Simulation summary

NiIrSb₂ [Pnnm] | r2SCAN | shear modulus 64 GPa | Young's modulus 170 GPa
Tutton's salt K₂Zn(SO₄)₂·6H₂O | r2SCAN | volume 10.4 Å³/atom; vs experimental value: volume = 10.62 Å³/atom (diffraction)
CuNbO3 [P-1] | r2SCAN, from the elastic constants | longitudinal sound speed of a polycrystal 4.77 km/s | shear sound speed of a polycrystal 2.27 km/s | Debye temperature from the elastic constants 287 K
KHg₄Ga₅S₁₂(010) [P1], differently terminated | r2SCAN | surface energy 0.44 J/m2
CdP2H [C2/c] | r2SCAN | calculated band gap 1.56 eV
Ti₂TaGa₂C₂ [P3̄m1] | r2SCAN | volume 13.8 Å³/atom
Hf₁₀TlGa₃C₆Bi [P3m1] | r2SCAN | density 11.73 g/cm³ | cohesive energy 6.64 eV/atom | states at Fermi level 0.237 per eV per atom
KAu5 [P6/mmm] | r2SCAN with the RPA's correction | mean energy of a set of vacancies with the RPA's correction 0.86 eV
KCr₆Te₈ [P3̄] | r2SCAN | energy of formation -0.51 eV/atom
Be₃₁InTe₃₂ [P4̄3m] | r2SCAN | density 5.01 g/cm³ | energy above competing phases 31 meV/atom | cohesive energy 3.44 eV/atom | states at Fermi level 0.00 per eV per atom
CaCu₁₁ [I4₁/amd] | RPBE (remark: relaxed again to a volume 8% larger than its try's) | adsorption energy of H by RPBE -0.22 eV | adsorption energy of CO by RPBE -0.82 eV
Cu2NiSi [I-4m2] | r2SCAN | bulk modulus 191 GPa
Ba3HfO5 [I4/mcm], (101) surface | r2SCAN (remark: perhaps lowered by a distortion) | surface energy 0.58 J/m2
LiPrO₂(111̄) [P2₁/c] | r2SCAN (remark: 4f levels left out) | ionization energy 4.23 eV
KInO₂ [R3̄m] | r2SCAN+rVV10 | shear modulus 57 GPa | Young's modulus 144 GPa
Hf₇Nb₄₂Ge₂₃ [Pm] | r2SCAN | volume 17.5 Å³/atom
Na2SnGeP2 [Pmn21] | HSE06 | calculated least direct gap 1.00 eV
Ga3Zr8Si5Te8 [P-4m2] | PBEsol | bulk modulus 102 GPa
Pr2Ti3O9 [P-3c1], ion: Pr, by: vacancy, directions: 1 | r2SCAN (on a learned potential's structures, which DFT didn't relax again where its forces were small, with any size correction from that potential's own relaxations) | migration barrier for Pr by vacancies along the easiest path 4.75 eV
Mg14CdZnO16 [P4/mmm] | HSE06 | calculated band gap with spin-orbit coupling 4.55 eV
Ba₄Ru₆O₁₉ [I23] | SCAN | density 5.83 g/cm³
ScMoSi₆₂ [R3m] | r2SCAN | largest atomic moment 1.94 μB | magnetisation 0.00 T | lead of parallel spins over the best other order -3 meV per magnetic atom
MoNi₄Cu₂Pb [I4̄m2] | r2SCAN | density 9.86 g/cm³ | energy above competing phases 73 meV/atom | cohesive energy 4.31 eV/atom | states at Fermi level 0.60 per eV per atom
NiCd₄(100) [Im3̄m], spin polarisation off | r2SCAN | work function 3.77 eV